crystal & symmetry & system & functional & remark & result & lab value \\
\hline
Zr$_{3}$N$_{4}$ (zirconium(IV) nitride) & P2$_{1}$/m, monoclinic & - & r2SCAN & - & energy of formation -1.74 eV/atom & - \\
defect chalcopyrite ZnGa2S4 & I-4 & - & r2SCAN & - & static permittivity 8.6 & - \\
beta-arsenic(III) telluride & - & - & rev-vdW-DF2 & - & step in the vacuum level across a free layer 0.00 eV & - \\
Ir5Pd2 & R-3m & - & r2SCAN & - & bulk modulus 309 GPa & - \\
(010)-oriented SrLaRu$_{2}$O$_{6}$ surface & Pmn2$_{1}$, orthorhombic & - & r2SCAN & - & work function 4.32 eV & - \\
Cs$_{2}$SiSe$_{3}$ & C2/m, monoclinic & - & r2SCAN+rVV10 & - & volume 36.2 Å³/atom & - \\
La$_{6}$Sc$_{4}$Al$_{5}$BO$_{24}$ & I-4c2, tetragonal & - & an estimate of Ce³⁺'s light (r2SCAN+U ΔSCF and a learned potential's force constants, scaled to measurement) & - & estimated energy of Ce³⁺'s 5d-4f emission 1.54 eV & - \\
Ag3Cl4 & R-3m & - & r2SCAN+rVV10 & - & density 5.03 g/cm³; cohesive energy 2.72 eV/atom; states at Fermi level 0.962 per eV per atom & - \\
NiRu$_{3}$Al$_{4}$ & P4/mmm, tetragonal & - & r2SCAN & - & density 7.54 g/cm³; energy above competing phases 20 meV/atom; cohesive energy 5.48 eV/atom; states at Fermi level 0.47 per eV per atom & - \\
W$_{3}$N$_{4}$ & I-43d, cubic & - & HSE06 & - & volume 9.2 Å³/atom & W3N4 (Pm-3m): volume 10.01 Å³/atom (diffraction) \\
(101)-oriented TiVB$_{3}$ surface & Cmcm, orthorhombic & - & PBEsol & - & work function 4.46 eV & - \\
NaGeSi$_{2}$BO$_{8}$ & P-1, triclinic & - & r2SCAN+rVV10 & - & energy of formation -2.60 eV/atom & - \\
EuGa$_{3}$Nb$_{12}$O$_{35}$F & P1, triclinic & - & r2SCAN & the magnetic order is undecided & net moment 0.13 μB/atom & - \\
Rb$_{2}$CoTe$_{3}$O$_{12}$ & Pmna, orthorhombic & - & r2SCAN+U & - & volume 13.8 Å³/atom & - \\
PbP$_{2}$O$_{7}$ & P-1, triclinic & - & r2SCAN+rVV10 & - & net moment 0.00 μB/atom & - \\
(111)-oriented TaNi surface & Pmma, orthorhombic & - & r2SCAN & - & work function 4.39 eV & - \\
(111)-oriented Co$_{3}$Sn$_{7}$ surface & Im-3m, cubic & ISPIN = 1 & r2SCAN & - & surface energy 0.64 J/m2 & - \\
(10-17)-oriented ordered MgTe$_{0.2}$Se$_{0.6}$S$_{0.2}$ surface & R3m, rhombohedral & - & r2SCAN+rVV10 & - & surface energy 0.53 J/m2 & - \\
(10-10)-oriented Ag$_{3}$In surface & P6$_{3}$/mmc, hexagonal & slab: large & the study of adsorption in BEEF-vdW (on RPBE's structures) & - & spread of the adsorption energy of S over BEEF-vdW's ensemble 0.15 eV & - \\
CaLaAlSiN$_{4}$ & P2$_{1}$, monoclinic & - & HSE06 & - & volume 13.2 Å³/atom & - \\
SrCoAl4 & Pmma & (102) surface, no spin & PBEsol & - & surface energy 1.22 J/m2 & - \\
(100)-oriented LaPt$_{4}$Hg surface & F-43m, cubic & - & LDA & - & work function 3.82 eV & - \\
Ni$_{2}$GaSn & Pmn2$_{1}$, orthorhombic & - & r2SCAN+rVV10 & - & shear modulus 54 GPa; Young's modulus 144 GPa & - \\
Pt$_{7}$Sn$_{3}$ & C2/m, monoclinic & - & r2SCAN & - & energy of formation -0.36 eV/atom & - \\